Computed values

At the r²SCAN level, RbScO2 (P63/mmc) shows a volume of 14.6 Å³ per atom. Experimentally, it has a volume of 14.63 Å³/atom (diffraction).
According to rev-vdW-DF2, PbSi$_{23}$Se$_{48}$ (C2) has a volume of 28.0 Å³ per atom.
According to r²SCAN, InZr2S4 (P2/m) has a volume of 25.8 Å³ per atom.
According to r²SCAN, Sc$_{3}$SiSe$_{2}$ (C2/c) has a volume of 20.5 Å³ per atom.
At the r²SCAN level, Ca3La2Ag3TiF18 (P1) shows a volume of 13.1 Å³ per atom.
At the r²SCAN level, niobium manganese germanide (Nb$_{9}$Mn$_{2}$Ge$_{8}$) (Pnma) shows a volume of 16.4 Å³ per atom. In the lab, it shows a volume of 16.22 Å³/atom (diffraction).
At the HSE06+D3 level, indium gallium selenide (InGa$_{35}$Se$_{36}$) (P3m1) shows a volume of 23.8 Å³ per atom.
According to r²SCAN, DySb (Fm-3m) has a volume of 29.6 Å³ per atom. In the lab, DySb (Fm-3m) shows a volume of 29.12 Å³/atom (diffraction).
According to r2SCAN+rVV10, titanium cadmium oxide (Ti$_{3}$Cd$_{3}$O) (Fd-3m) has a volume of 16.0 Å³ per atom.
At the r²SCAN level, CaBi$_{7}$Ti$_{6}$O$_{23}$(OH) (P1) (no spin) shows a volume of 12.6 Å³ per atom.
According to r²SCAN, TiRh4CdIn2 (I4/mmm) has a volume of 15.9 Å³ per atom.
At the r2SCAN+rVV10 level, chalcopyrite LiInSe$_{2}$ shows a volume of 25.8 Å³ per atom.
At the r²SCAN level, intermetallic Nb$_{4}$V$_{3}$ (Fmmm) (no spin) shows a volume of 16.0 Å³ per atom.
At the r²SCAN level, KSbClF$_{3}$ (Pbca) shows a volume of 19.8 Å³ per atom.
At the r2SCAN+rVV10 level, lithium gold iodide (LiAuI$_{4}$) (P2$_{1}$/c) shows a volume of 33.2 Å³ per atom. In the lab, it shows a volume of 33.09 Å³/atom (diffraction).
At the r²SCAN level, lead telluride (PbTe$_{3}$) (P4/mmm) shows a volume of 33.7 Å³ per atom.
According to r2SCAN+U, Fe$_{3}$O$_{2}$(O$_{2}$)$_{3}$ (R-3m) has a volume of 10.8 Å³ per atom.
At the r²SCAN level, Pt6ZnIn (P4/mmm) shows a volume of 15.5 Å³ per atom.
At the r²SCAN level, Ti$_{2}$CAs (P6$_{3}$/mmc) shows a volume of 13.3 Å³ per atom.
At the r²SCAN level, intermetallic La$_{3}$Ag$_{4}$In$_{4}$ (Immm) shows a volume of 25.6 Å³ per atom.
According to r²SCAN, intermetallic Mn$_{3}$Co$_{4}$Ga (I4/mmm) has a volume of 11.4 Å³ per atom.
According to r2SCAN+rVV10, tantalum palladium selenide (Ta$_{2}$PdSe$_{5}$) (Cmcm) has a volume of 23.0 Å³ per atom.
At the HSE06+D3 level, Sb$_{2}$S$_{6}$O$_{21}$ (P-1) shows a volume of 13.4 Å³ per atom. Experiment gives it a volume of 13.51 Å³/atom (diffraction).
At the r²SCAN level, MnV$_{2}$TeO$_{7}$ (P-1) shows a volume of 13.0 Å³ per atom. As measured, it has a volume of 13.02 Å³/atom (295 K, diffraction).